| formula | symmetry | case | functional | result | experiment |
|---|---|---|---|---|---|
| MgZn2O3 | Cm | - | PBE0@PBE | theoretical E_gap 3.9 eV | MgZn2O3 (alloy, P63mc): band gap = 3.99 eV (film, optical transmission) |
| Ce3O8Zr | #12 | at 20 GPa | r²SCAN | theoretical E_gap 2.5 eV | - |
| Al4Ba | #139 | +1.5% uniaxial strain along [001] | r²SCAN | DOS within ~0.2 eV of EF 0.244 states/eV per atom; strain energy 1.512 meV/atom; uniaxial stress (tension positive) 1.440 GPa | - |
| MgO2Zn | #59 | +2.4% uniaxial strain along [001] | PET-OMAD-S (machine-learned potential) | cell volume per atom 10 Å3/atom | - |
| BaCo2O8Si2 | #1 | - | PBE+U | highest spin moment of any atom 3.070 μB | - |
| LaMnO4Y | #107 | on the lattice of MgLaYO4 | PBE | total magnetic moment per atom 0.5 Bohr magnetons per atom | - |
| CuK5S3 | #189 | - | B3LYP | theoretical minimum vertical band gap 2.067 eV | - |
| rock-salt HfN | Fm-3m | - | PBE | cell volume per atom 12 Å3/atom | volume = 11.53 Å³/atom (diffraction) |
| Hf3SSe7Ti | - | 2D sheet | PBEsol | CBM depth below vacuum 5.3 eV | - |
| C6Si5Sn | #156 | - | GFN1-xTB (tight binding) | orientationally averaged effective hole mass (harmonic average) 1.073 m₀ | - |
| zincblende gallium nitride | - | +1.5% biaxial strain in the (001) plane | r²SCAN+D4 | cell volume per atom 11 Å3/atom | unstrained GaN (P63mc): volume = 11.52 Å³/atom (diffraction) |
| Ge7Si | #215 | - | GFN1-xTB (tight binding) | cell volume per atom 24 Å3/atom | - |
| CoTe2Zn | #160 | - | LDA | total magnetic moment per atom 0.2 Bohr magnetons per atom | - |
| rocksalt aluminum nitride | - | +1.6% biaxial strain in the (111) plane, other dimensions held | r²SCAN | theoretical E_gap 5.1 eV | unstrained AlN (hexagonal): band gap = 6.2 eV (300 K, direct) |
| beta-Mn2V2O7 | C2/m | - | vdW-DF | highest spin moment of any atom 4.386 μB | Mn2V2O7 (alpha, triclinic, P-1): ordered moment = 5.19 μB (single crystal, for Mn, 4 K, single-crystal neutron diffraction refinement) |
| Zr2NbN3 | P-3m1 | +2% biaxial strain in the (0001) plane, other dimensions held | PET-MAD-S 1.6 (machine-learned potential) | strain energy 14.99 meV/atom; mean in-plane stress σ∥ (positive = tensile) 9.952 GPa | - |